Within WC, PtTe in Fm-3m (remark: doubtful: it includes the strain energy of another functional's geometry) is found to have an energy relative to the R-3m phase of 153.8 meV/atom.

BaSrHf2O6 in P4/mmm was studied in DFT-PBEsol, where its lattice constant a equals 4.125 Å, its unit-cell parameter c equals 8.249 Å, its ρ<sub>calc</sub> equals 8.020 g/cm³, its average nearest-neighbor distance equals 2.224 Å, its shortest Ba–neighbor distance in the first coordination shell equals 2.917 Å and its longest Ba–neighbour distance in the first coordination sphere equals 2.956 Å.

Within DFT-PBE, Fe in I4/mmm (+0.8% biaxial strain in the (001) plane) is found to have a lattice constant a of 2.437 Å, a unit-cell parameter c of 3.662 Å, a ρ<sub>calc</sub> of 8.530 g/cm³, an average nearest-neighbor distance of 2.437 Å, a shortest Fe–neighbor distance in the first coordination shell of 2.437 Å and a longest Fe–neighbour distance in the first coordination sphere of 2.514 Å. As measured, unstrained Fe (α, bcc, Im-3m) has a density of 7.87 g/cm³ (298 K).

TaTi3Si4 in Pmmm (+4.5% biaxial strain in the (001) plane) was studied in PET-MAD-S 1.6 (machine-learned potential), where its volume equals 15.6 Å^3/atom.

Within LDA+SOC, cubic Ga<sub>4</sub>C in P-43m, no. 215 (at 2 GPa) is found to have a calculated VBM–CBM gap of 0.00 eV.

NaI in Fm-3m (at 1.5 GPa) was studied in DFT-r2SCAN, where its volume equals 31.1 Å^3/atom. As measured, NaI (Fm-3m) at ambient pressure has a volume of 33.90 Å³/atom (diffraction).

trigonal CdZnS<sub>2</sub> in P3m1, no. 156 was studied in DFT-PBE, where its arithmetic mean of the Voigt and Reuss shear moduli equals 22.65 GPa, its E<sub>VRH</sub> equals 60.22 GPa, its elastic stiffness constant C<sub>11</sub> equals 87.00 GPa, its elastic stiffness constant C<sub>12</sub> equals 44.29 GPa and its elastic stiffness constant C<sub>13</sub> equals 38.83 GPa.

Within PET-OMat-S (machine-learned potential), orthorhombic ReNi<sub>2</sub>Zn in Pmmm, no. 47 is found to have a bulk modulus of 197 GPa.